Calculated properties

Crystal	Space group	experiment	Method	Atomic volume [Å^3/atom]
MgNb2O6	No. 146	MgNb2O6 (Pbcn): volume = 11.31 Å³/atom (diffraction)	r²SCAN	12.2
RhCuH2	P4/mmm	-	r²SCAN	7.6